1. AlCl2F [Cmc21, #36]: optB86b-vdW energy of formation -2.27 eV per atom
2. rock salt KF: r²SCAN+U+rVV10 energy of formation -2.95 eV per atom [expt.: formation enthalpy -567 kJ/mol (298.15 K, National Bureau of Standards evaluated thermochemical data)]
3. BePdF6 [P-1]: r²SCAN+rVV10 energy of formation -2.16 eV per atom
4. RbAgSe [P4/nmm, #129]: r²SCAN energy of formation -0.78 eV per atom
5. BeMnAlO4 [P21, #4]: r²SCAN+U energy of formation -2.78 eV per atom
6. Na2MnGeO4 [Pc, #7]: r²SCAN+rVV10 energy of formation -1.97 eV per atom
7. Li2Zr2CN2 [R-3m]: r²SCAN energy of formation -1.20 eV per atom
8. PbUO4 [Pbcm, #57]: r²SCAN+rVV10 energy of formation -2.70 eV per atom
9. defect chalcopyrite CdIn2Te4: HSEsol energy of formation -0.47 eV per atom
10. AlVO3 [R3c, #161]: GGA-PBE energy of formation -2.53 eV per atom
11. RbCrBrCl2 [Ibam, #72]: r²SCAN+U+rVV10 energy of formation -1.63 eV per atom
12. Cs3Sb7 [R-3, #148]: r²SCAN+rVV10 energy of formation -0.36 eV per atom
13. BeCN2 [I-4m2, #119]: HSE06+D3 energy of formation -0.47 eV per atom
14. LiMnO2 [Pmma, #51]: r²SCAN+U energy of formation -2.11 eV per atom [expt.: LiMnO2 (Pmmn): formation enthalpy -839.4 kJ/mol (powder, 300 K)]
15. CsCrBr2Cl [P4/mbm, #127]: r²SCAN+U+rVV10 energy of formation -1.55 eV per atom
16. Tl2MnPdF6 [P4/mmm, #123]: r²SCAN+U energy of formation -2.14 eV per atom
17. FeBe2P2 [P-3m1, #164]: GGA-PBE energy of formation -0.13 eV per atom
18. CaPt2Al [R-3m, #166]: GGA-PBE energy of formation -1.05 eV per atom
19. Rh2Ir3Si3 [P-3m1, #164], non-spin-polarized: GGA-PBE energy of formation -0.62 eV per atom
20. Sc3MgFe2Si4 [Cm, #8]: r²SCAN energy of formation -0.56 eV per atom
21. Ba3LaBi2 [P4/mmm, #123]: GGA-PBE energy of formation -0.78 eV per atom
22. RbTlAu2I4 [I422, #97]: r²SCAN+rVV10 energy of formation -0.60 eV per atom
23. K5V10O4F17 [Cmm2, #35]: r²SCAN+U energy of formation -2.82 eV per atom
24. Ag2Te4IBr [P1, #1]: r²SCAN+rVV10 energy of formation -0.18 eV per atom